Computed values

Crystal	Space group	System	Theory	Remark	Average volume per atom [Å³/atom]	experiment
CaLaYAg	P4mm, no. 99	-	DFT (PBEsol)	-	29.4	-
RuGa<sub>2</sub>	Fddd, no. 70	-	DFT (PBEsol)	-	14.0	-
ZrPd<sub>2</sub>In	P6<sub>3</sub>/mmc, no. 194	-	GAM	-	19.5	-
LaTiSi	P4/nmm, no. 129	-	PET-OMAD-S (machine-learned potential)	-	22.1	-
B2PAs	I-42d	+1.6% biaxial strain in the (100) plane	DFT (PBEsol)	-	12.8	-
CoRu<sub>3</sub>Pd<sub>4</sub>Si<sub>4</sub>	I-42m, no. 121	-	PET-OMat-S (machine-learned potential)	-	14.3	-
Nb<sub>5</sub>Mn	Cmmm, no. 65	-	HSE12+SOC	doubtful: it relaxed to a cell whose proportions differ from the given one's by over 8%	16.7	-
RbKH<sub>2</sub>	R3m, no. 160	-	MS2	-	24.4	-
CsCdTlCl<sub>6</sub>	P312, no. 149	-	DFT (r2SCAN)	-	34.9	-
GdPdZn<sub>2</sub>Al	Imm2, no. 44	-	HSEsol	-	18.2	-
Hf3VCN3	I4mm	-	DFT (PBEsol)	not the ground state	11.1	-
MoNiGe	P-6m2, no. 187	-	SevenNet-0 (machine-learned potential)	-	13.9	-
AlB<sub>4</sub>N<sub>5</sub>	Imm2, no. 44	-	PET-OMat-S (machine-learned potential)	-	6.8	-
InGa<sub>3</sub>As<sub>2</sub>Sb<sub>2</sub>	Amm2, no. 38	P = 6 GPa	DFT (r2SCAN)	-	25.0	-
CuNi<sub>4</sub>Zn<sub>5</sub>	P4/mmm, no. 123	-	DFT (PBEsol)	-	11.6	-
In2AlGaNSb3	Pmm2	-	PET-OMat-S (machine-learned potential)	-	27.3	-
TiTe<sub>3</sub>	P2<sub>1</sub>/m, no. 11	-	optPBE-vdW	-	28.5	-
rock salt ScS	-	-	DFT (r2SCAN)	-	17.7	volume = 17.23 Å³/atom (diffraction)
SrCdS<sub>2</sub>O<sub>8</sub>	P-3m1, no. 164	-	r2SCAN+rVV10	-	14.3	-
CsNaPdH2	I4mm	+0.75% biaxial strain in the (001) plane	MACE-MPA-0 (machine-learned potential)	-	23.1	-
Ag<sub>2</sub>HgSnS<sub>4</sub>	I-42m, no. 121	-	HISS	-	24.6	-
Cs<sub>2</sub>HgClBr<sub>3</sub>	Immm, no. 71	(100) biaxial strain, ε = -0.5%	PET-OMAD-S (machine-learned potential)	-	37.0	-
Ca2SnO4	Pbam	-1.5% biaxial strain in the (001) plane	DFT (r2SCAN)	-	12.7	unstrained Ca2SnO4 (Pbam): volume = 13.02 Å³/atom (diffraction)
kesterite Cu<sub>2</sub>ZnSnSe<sub>4</sub>	-	P = 4.5 GPa	PET-OMAD-S (machine-learned potential)	-	21.3	Cu2ZnSnSe4 (I-42m) at ambient pressure: volume = 22.93 Å³/atom (diffraction)
Au<sub>3</sub>ZnAl<sub>2</sub>	P4/mmm, no. 123	-	DFT (PBEsol)	-	15.8	-
InAlB<sub>2</sub>P<sub>4</sub>	Pm, no. 6	-	DFT (PBEsol)	-	16.8	-
RbSr<sub>2</sub>TaO<sub>5</sub>	Immm, no. 71	-	SevenNet-l3i5 (machine-learned potential)	-	16.6	-
Zn<sub>2</sub>Mg<sub>2</sub>SeTe<sub>3</sub>	R3m, no. 160	[11-20] axis strained uniaxially by -2%	PET-MAD-S 1.6 (machine-learned potential)	-	29.0	-
VNb<sub>4</sub>	C2/m, no. 12	-	hybrid DFT (HSE06)	doubtful: it relaxed to a cell whose proportions differ from the given one's by over 8%	17.0	-
K2YO6I	Fm-3m	+2% biaxial strain in the (001) plane	DFT (PBEsol)	-	14.3	-
Au2Al	Cmc21	-	PET-MAD-S 1.6 (machine-learned potential)	-	17.2	-
half-Heusler ZrNiGe	-	(001) biaxial strain, ε = +3%	DFT (r2SCAN)	-	17.4	-